Calculated properties

When the (100) surface of In3P2As (space group Pmn21) (6.3 Å film) is calculated with TASK, the electron affinity is 3.92 eV.

When BaIn2O4 (space group No. 11) is calculated with HSE06 hybrid DFT, the optical absorption threshold at 10 per micron is 4.830 eV, the reflectivity at 589 nm is 9.431 %, the refractive index at 589 nm is 1.886, the k at 589 nm is 0.000, the refractive index at 193 nm is 2.226 and the k at 193 nm is 0.469.

When the neutral point defect Ti_Ni in Ti3Ni4Si4 (space group No. 12) (33-atom supercell, referenced to the pure elements) is calculated with DFT (PBEsol), the formation energy is 2.04 eV.

When the point defect As_Nb in KNbO3 (space group No. 6) (1/8 substitution) is calculated with r2SCAN0 (remark: doubtful: the cells may differ in a second way, such as a distortion that only some of them made, so their differences needn't come from the stated change), the calculated width of the largest electronic gap close to E_F is 4.141 eV and the calculated E_gap (HOMO-LUMO) is 4.141 eV.

When Zr4AsN2S (space group P-6m2) is calculated with r2SCAN+SOC, the average DOS within approximately ±0.4 eV of the Fermi level is 0.347 states/eV per atom.

When VNi2Si3 (space group P-4m2) is calculated with PBEsol+DMFT, the largest screened d-shell local moment in the paramagnetic phase is 0.585 Bohr magnetons and the largest instantaneous d-shell moment m_inst is 1.977 Bohr magnetons.

We ran r2SCAN+D3(BJ) on Hf2AlC MAX phase(10-10) surface (space group No. 194) (14.0 Å thick film) and found that its average DOS within approximately ±0.2 eV of the Fermi level is 0.424 states/eV per atom.

We ran r2SCAN meta-GGA on the point defect Hf_Bi in BiRhF6 (space group No. 148) (1/4 substitution) and found that its a is 5.253 angstrom, its c-axis lattice parameter is 14.83 angstrom, its mean dopant-site bond length (CN = 6) is 2.012 angstrom and its ΔV_atom/V_atom is 0.058 %.

When the neutral point defect Vac_Ga (5-fold site) in Mg3Ga2O6 (space group No. 160) (33 atoms per supercell) is calculated with revPBE0, the calculated width of the largest electronic gap close to E_F is 2.102 eV, the calculated E_gap (HOMO-LUMO) is 1.071 eV, the total magnetization of the cell is 3 Bohr magnetons and the maximum local spin moment is 0.678 Bohr magnetons.

We ran DFT (PBEsol) on Hf substituting for Cu in stannite Cu2HgSnSe4 (space group I-42m) (1 in 8) and found that its substitution energy is -0.30 eV.

We ran r2SCAN+D3(BJ) on the point defect Sn_As in rhombohedral As (1/54 substitution) and found that its a is 3.765 angstrom, its c-axis lattice parameter is 10.66 angstrom, its mean dopant-site bond length (CN = 3) is 2.673 angstrom and its ΔV_atom/V_atom is 0.206 %.

We ran DFT (PBEsol) on the point defect La_Zr in ordered Zr0.5Ti0.5NiGe (space group No. 160) (1/4 substitution) and found that its calculated width of the largest electronic gap close to E_F is 0.535 eV and its calculated E_gap (HOMO-LUMO) is 0.000 eV.

When a 2D sheet of Sb2S3 (space group No. 11) (1 monolayer) is calculated with SevenNet-l3i5+D3(BJ) (machine-learned potential), the cleavage energy is 0.48 J/m^2.

When NiPdAuZn3 (space group No. 139) is calculated with DFT-LDA (remark: doubtful: it includes the strain energy of another functional's geometry), the mixing energy relative to NiAu2Zn3 and NiPd2Zn3 in the P4/mmm structure is -5.679 meV atom⁻¹.

We ran r2SCAN meta-GGA on a (10-11)-oriented film of SiO2 (thickness ≈ 14 Å, S substituted for the outermost O) and found that its IP is 6.70 eV.

We ran r2SCAN+D3(BJ) on NbSn3S8 (space group No. 10) and found that its a is 5.880 angstrom, its b is 3.579 angstrom, its c-axis lattice parameter is 12.84 angstrom, its ρ is 4.338 g/cm3, its mean NN distance is 2.519 angstrom and its conventional unit cell angle β is 90.51 degrees.

When Pd4CuSn(010) surface (space group No. 12) (4.3 Å thick film) is calculated with HSE06 hybrid DFT, the calculated bandgap is 0.00 eV.

When a neutral Ge-on-C antisite (site 1 of 2) in 4H-GeC (space group P63mc) (32-atom cell) is calculated with r2SCAN0, the calculated width of the largest electronic gap close to E_F is 2.641 eV and the calculated E_gap (HOMO-LUMO) is 2.641 eV.

We ran HSE06 hybrid DFT on KNaPdSe2(110) surface (space group No. 36) (10.7 Å thick film) and found that its electron affinity is 3.56 eV.

We ran mBEEF on the (110) surface of Hf2ZrNi (space group P4/mmm) (6.7 Å film) and found that its average DOS within approximately ±0.2 eV of the Fermi level is 1.169 states/eV per atom.

We ran GLLB-SC on BiSbSSe2 (space group No. 8) and found that its m_e* is 0.21 mₑ.

When trigonal Na3InCl6(0001) surface (18.5 Å thick film) is calculated with HSE06 hybrid DFT, the IP is 9.21 eV.

We ran CAM-B3LYP on the neutral point defect Se_Te (site 5 of 6) in BiSb5Se3Te6 (space group No. 156) (45 atoms per supercell) and found that its calculated width of the largest electronic gap close to E_F is 2.932 eV and its calculated E_gap (HOMO-LUMO) is 2.932 eV.

When InBiTe2 (space group R3m) is calculated with TASK, the directional harmonic mean hole mass ⟨1/m_h*⟩⁻¹ is 0.136 mₑ.

When Co substituting for Ru in RuRhNi2Al4 (space group P4/mmm) (1 in 4) is calculated with DFT (PBEsol), the average DOS within approximately ±0.4 eV of the Fermi level is 0.479 states/eV per atom, the spin polarisation near the Fermi level is -0.11 % and the maximum local spin moment is 0.569 Bohr magnetons.

We ran MACE-MPA-0 (machine-learned potential) on ScRuCoP2 (space group I-4m2) and found that its VRH shear modulus G is 66.15 GPa, its Young's modulus E in the Hill approximation is 175.3 GPa, its elastic modulus C11 is 265.1 GPa, its elastic modulus C12 is 116.7 GPa, its elastic modulus C13 is 117.7 GPa and its elastic modulus C33 is 266.8 GPa.

When Sr2Ca2SbBiO (space group No. 107) is calculated with DFT-LDA, the m_e* is 0.17 mₑ.

When a neutral Cl vacancy (1-fold site) in MnCl4 (space group P2/c) (30-atom cell) is calculated with r2SCAN+rVV10, the calculated width of the largest electronic gap close to E_F is 0.880 eV and the calculated E_gap (HOMO-LUMO) is 0.880 eV.

When Si substituting for P (site 4 of 4) in Nb8As3P5 (space group Amm2) (1 in 10) is calculated with HSE06 hybrid DFT, the calculated E_gap (HOMO-LUMO) is 0.000 eV.

When Ga2O3 (C2/m) is measured, the volume is 10.44 Å³/atom (273 K, diffraction). When Rh2O3(II)-type Ga2O3 is calculated with HSE06 hybrid DFT, the V/N is 9.4 Å^3/atom.

We ran r2SCAN meta-GGA on MgScZr2(110) surface (space group No. 99) (8.9 Å thick film) and found that its average DOS within approximately ±0.2 eV of the Fermi level is 1.397 states/eV per atom.

When the neutral point defect C_i in Nb3Mo13 (space group No. 38) (molybdenum-rich, 32 atoms/cell) is calculated with r2SCAN meta-GGA, the formation energy is 1.07 eV.